Simulation summary

Q: What does PET-MAD-S 1.6 (machine-learned potential) give for galena (lead monosulfide) (space group Fm-3m)?
A: The atomic volume is 26.8 A^3/atom.
When it is measured, the volume is 26.15 Å³/atom (diffraction).

Q: What does DFT-PBE give for Ga₃Al₅N₈ (space group P3m1) (P3m1 order with 12% unlike pairs) (remark: doubtful: it includes the strain energy of another functional's geometry)?
A: The formation energy from the elements is -1.17 eV/atom.

Q: What does DFT-r2SCAN give for an isolated sheet of Mo₂SSe₃ (-1.5% biaxial strain in its plane)?
A: The calculated energy band gap is 1.72 eV.

Task: estimate the SevenNet-l3i5 (machine-learned potential) result for ZnAl₆SnN₈ (space group Pm) (-3% uniaxial strain along [010]).
Answer: atomic volume 11.2 A^3/atom

Q: What does DFT-HSE06 give for Al₃As₂Sb (space group Imm2) (+0.8% uniaxial strain along [100])?
A: The calculated minimum vertical band gap is 1.823 eV.

Q: What does DFT-PBEsol give for marcasite-type ruthenium diantimonide (-1.5% biaxial strain in the (100) plane)?
A: The elastic strain energy is 7.264 meV per atom and the average of the two in-plane principal stresses (tension taken as positive) is -3.733 GPa.

Q: What does DFT-PBE give for WMo₂Si₆ (space group C222) (-1.6% uniaxial strain along [001])?
A: The calculated energy band gap is 0.00 eV.

Task: estimate the PBE0 result for spinel MnRh₂O₄ (+6.75% shear strain between [001] and [110]).
Answer: magnetization M 0.00 μB per atom

Task: estimate the HSE06@PBE result for BiAlO3 (space group I4/mcm).
Answer: calculated minimum vertical band gap 2.768 eV

Q: What does DFT-PBE give for In₂AlN₃ (space group Cmc2₁) (-2.4% biaxial strain in the (100) plane)?
A: The harmonic mean of the directional hole effective masses is 0.354 m_e, the elastic strain energy is 13.20 meV per atom and the average of the two in-plane principal stresses (tension taken as positive) is -6.268 GPa.

Task: estimate the DFT-PBE result for ScAl₃N₄ (space group Cm).
Answer: electron effective mass 0.32 m_e

Task: estimate the MACE-MPA-0 (machine-learned potential) result for RhCo₃Si₄ (space group R3) (+2.4% biaxial strain in the (0001) plane, other dimensions held).
Answer: elastic strain energy 19.49 meV per atom and average of the two in-plane principal stresses (tension taken as positive) 10.45 GPa

Task: estimate the PET-OMat-S (machine-learned potential) result for δ-Pd₂Al₃ (-3% biaxial strain in the (11-20) plane).
Answer: elastic strain energy 23.80 meV per atom and average of the two in-plane principal stresses (tension taken as positive) -8.288 GPa

Task: estimate the DFT-PBEsol result for SrPbSn₂O₆ (space group P4/mmm) (on the lattice of CaPbSn2O6).
Answer: calculated energy band gap 1.57 eV

Q: What does PET-OMat-S (machine-learned potential) give for Zn₄SSeTe₂ (space group P3m1)?
A: The elastic constant C44 is 20.19 GPa, the polycrystalline Poisson's ratio ν (Hill average) is 0.296, the isotropic aggregate V_P is 4.002 km s⁻¹, the transverse acoustic velocity v_T in polycrystalline form is 2.153 km s⁻¹ and the Debye characteristic temperature from elastic data is 242.6 K.

Q: What does PBE+D3(BJ) give for arsenious sulfide (space group C2/m)?
A: The density is 3.989 g/cm3, the mean NN distance is 2.382 angstrom, the unit cell dimension a is 12.86 angstrom, the unit cell dimension b is 3.575 angstrom, the c-axis length is 8.958 angstrom and the interaxial angle β in the conventional cell is 95.87 deg.
Measurements on As2S3 (orpiment, P21/c) find a density of 3.5 g/cm³ (specific gravity).

Q: What does SevenNet-l3i5 (machine-learned potential) give for Pb₂NbTiO₆ (space group R3m)?
A: The bulk modulus B_0 is 119 GPa.

Task: estimate the PET-OMat-S (machine-learned potential) result for Hf₂ZrGeO₈ (space group R3m).
Answer: atomic volume 10.6 A^3/atom

Task: estimate the PET-MAD-S 1.6 (machine-learned potential) result for Cu₃AsS₄ (space group Pmn2₁).
Answer: formation energy from the elements -0.31 eV/atom
When Cu3AsS4 (Pmn21) is measured, the formation enthalpy is -172.2 kJ/mol (powder, 298 K, EMF).

Task: estimate the DFT-r2SCAN result for baria (space group P4/nmm) (on the lattice of PbO).
Answer: electron effective mass 0.51 m_e
As measured, unstrained BaO (phase not stated) has an electron mass of 0.59 m_e (600 K, Hall mobility).

Task: estimate the DFT-PBE result for SnWO₅ (space group I4mm) (on the lattice of TiWO5).
Answer: calculated energy band gap 2.43 eV

Q: What does DFT-PBE give for TiNi4As2 (space group P42/mnm) (+3% uniaxial strain along [110])?
A: The calculated energy band gap is 0.00 eV.

Q: What does DFT-PBE give for Cu2ZnSnS4 (space group I-4) (-0.75% uniaxial strain along [001])?
A: The elastic strain energy is 0.181 meV per atom and the axial stress under uniaxial loading (tensile positive) is -0.372 GPa.

Q: What does DFT-PBE give for Ta3NbCr2N6 (space group Pm) (spins ferromagnetic)?
A: The magnetization M is 0.21 μB per atom.

Task: estimate the DFT-r2SCAN result for Ba₃VMn₂O₉ (space group R-3m).
Answer: calculated k-mesh bandgap (can be wider than the actual bandgap, values under 0.1 eV given as 0) 0.00 eV

Task: estimate the vdW-DF-cx result for CoAlNi (space group P3m1).
Answer: electronic density of states near the Fermi level (within about 0.4 eV) 1.053 states/eV per atom and maximum atom-resolved spin moment 0.922 Bohr magnetons

Task: estimate the SevenNet-l3i5 (machine-learned potential) result for LuAl2GaO6 (space group R3).
Answer: atomic volume 10.2 A^3/atom

Task: estimate the PBE+D3 result for zinc blende indium monoantimonide (+0.5% uniaxial strain along [111]) (remark: without LO-TO splitting).
Answer: highest optical phonon frequency at Γ 170 cm⁻¹
As measured, unstrained InSb (zinc blende, F-43m) has a highest zone-centre phonon of 180 cm⁻¹ (Raman spectroscopy).

Task: estimate the DFT-PBEsol result for NiPd (space group P4/nmm).
Answer: magnetization M 0.49 μB per atom

Q: What does DFT (LDA) give for CoNi₃ (space group R-3m) (-1% uniaxial strain along [0001])?
A: The electronic density of states near the Fermi level (within about 0.2 eV) is 1.279 states/eV per atom, the average Fermi velocity is 2.801 10⁵ m/s, the electron spin polarization in an energy window around E_F is -72.48 % and the maximum atom-resolved spin moment is 1.566 Bohr magnetons.
In the lab, unstrained CoNi3 (alloy, Fm-3m) shows an ordered moment of 1.9 μB (for Co, neutron diffuse scattering).

Task: estimate the DFT (LDA) result for Sr2MgWO6 (space group I4/m) (+0.5% uniaxial strain along [001]).
Answer: atomic volume 12.0 A^3/atom

Task: estimate the DFT (LDA) result for CaMgNH (space group I41md) (+1.5% biaxial strain in the (100) plane).
Answer: elastic strain energy 2.870 meV per atom and average of the two in-plane principal stresses (tension taken as positive) 2.292 GPa